| Formula | Space group | Case | Theory | Average volume per atom [Å³ per atom] | experimental value |
|---|---|---|---|---|---|
| Ta3Co8Al | R3m | at 10 GPa | PET-OMat-S (machine-learned potential) | 11.9 | - |
| lithia (Li2O) | #225 | +3.6% (110) biaxial strain | PBE+D3 | 8.6 | unstrained Li2O (Fm-3m): volume = 8.19 Å³/atom (diffraction) |
| NbWO4 | #65 | - | PBEsol | 11.3 | - |
| chromium mononitride (CrN) | #139 | - | PBE | 8.9 | CrN (Fm-3m): volume = 8.92 Å³/atom (diffraction) |